DFT results

monoclinic Gd2O3 [C2/m]; MACE-MPA-0 (machine-learned potential); volume: 14.8 Å³ per atom [experiment: Gd2O3 (Ia-3): volume = 15.80 Å³/atom (293 K, diffraction)]
NbRuSr2O6 [P4/mmm], -4.5% biaxial strain in the (001) plane; PBE; volume: 12.1 Å³ per atom
ordered Ba0.5Sr0.5Pt5 [P6/mmm]; PBE; volume: 19.4 Å³ per atom
Li6AsPO8 [P23]; SevenNet-0 (machine-learned potential); volume: 10.4 Å³ per atom
Al7PAs6 [R3m], +2.4% uniaxial strain along [0001]; PBE; volume: 23.4 Å³ per atom
ordered W0.5Mo0.5Al5 [P312]; PBE; volume: 15.5 Å³ per atom
Hf2BiKO6 [Pmm2]; PBEsol; volume: 13.9 Å³ per atom
Al2GaInO6 [R3]; PBE; volume: 10.1 Å³ per atom
NbRuO4 [I-4m2]; MACE-MPA-0 (machine-learned potential); volume: 12.6 Å³ per atom
trigonal Te [P3121], -1.5% uniaxial strain along [11-20]; r2SCAN+D3(BJ); volume: 33.9 Å³ per atom [experiment: unstrained Te (P3221): volume = 33.77 Å³/atom (diffraction)]
CrS2 (chromium disulfide) [Fd-3m]; LDA; volume: 16.2 Å³ per atom
AgTi3 [Pm-3m]; PET-OMat-S (machine-learned potential); volume: 17.2 Å³ per atom [experiment: AgTi3 (P4/mmm): volume = 17.31 Å³/atom (diffraction)]
NbVO4 [I-4m2], spins alternating (101) planes; PBEsol; volume: 11.8 Å³ per atom
MnCrO4 [Cmmm], +1.6% uniaxial strain along [001]; MACE-MPA-0 (machine-learned potential); volume: 9.9 Å³ per atom [experiment: unstrained MnCrO4 (Cmcm): volume = 12.84 Å³/atom (298 K, diffraction)]
LuYSi2O7 [C2]; TPSS; volume: 12.8 Å³ per atom
CrNb2N3 [P-6m2]; r²SCAN; volume: 10.0 Å³ per atom